Ge6SiC (P3m1), -0.75% biaxial strain in the (0001) plane by GGA-PBEsol (remark: without LO-TO splitting) → top zone-centre optical mode 629 cm⁻¹
Pb5 S5 Se1 Sn1 (No. 156), +3.6% biaxial (0001) strain at constant perpendicular cell length by PET-MAD-S 1.6 (machine-learned potential) (remark: without LO-TO splitting) → top zone-centre optical mode 229 cm⁻¹
Ge1 Si1 W1 Zr1 (No. 25) by PET-OMAD-S (machine-learned potential) (remark: without LO-TO splitting) → top zone-centre optical mode 436 cm⁻¹
ordered Ta0.5Nb0.5WMo4 (No. 2), (100)-plane biaxial strain: -1.2% by MACE-MPA-0 (machine-learned potential) (remark: without LO-TO splitting) → top zone-centre optical mode 261 cm⁻¹
InAl3P2Sb2 (Cm), +2.25% shear strain between [010] and [001] by LDA (remark: without LO-TO splitting) → top zone-centre optical mode 394 cm⁻¹
CsAuC2 (P4/mmm) by GGA-PBEsol (remark: without LO-TO splitting) → top zone-centre optical mode 1993 cm⁻¹; vs measured: highest zone-centre phonon = 1993 cm⁻¹ (powder, Raman)
Au4 Ba2 Cd2 Cu1 Zn1 (No. 21), at the lattice parameters of Ba2Cd2Au4ZnAg by PET-MAD-S 1.6 (machine-learned potential) (remark: without LO-TO splitting) → top zone-centre optical mode 137 cm⁻¹
Nb1 O6 Pb2 Zr1 (No. 160) by r²SCAN (remark: without LO-TO splitting) → top zone-centre optical mode 752 cm⁻¹
K2 Se4 Tl1 V1 (No. 121) by PET-OMat-S+D3(BJ) (machine-learned potential) (remark: without LO-TO splitting) → top zone-centre optical mode 371 cm⁻¹
Br1 I1 Pb1 (No. 166) by r2SCAN+D3(BJ) (remark: without LO-TO splitting) → top zone-centre optical mode 134 cm⁻¹
Au1 B1 (No. 139) by HSE (remark: without LO-TO splitting) → top zone-centre optical mode 926 cm⁻¹
Al1 O6 Pb2 Ta1 (No. 225) by SevenNet-l3i5 (machine-learned potential) (remark: without LO-TO splitting) → top zone-centre optical mode 803 cm⁻¹
Al3 Ru2 Ti1 (No. 123) by HSE (remark: without LO-TO splitting) → top zone-centre optical mode 402 cm⁻¹
N1 Sc2 (No. 141) by MACE-MPA-0 (machine-learned potential) (remark: without LO-TO splitting) → top zone-centre optical mode 443 cm⁻¹
Cd2 Mg1 S2 Te1 (No. 156) by HSE (remark: without LO-TO splitting) → top zone-centre optical mode 306 cm⁻¹
Ag2VAsO6 (P-1) by GGA-PBEsol (remark: without LO-TO splitting) → top zone-centre optical mode 933 cm⁻¹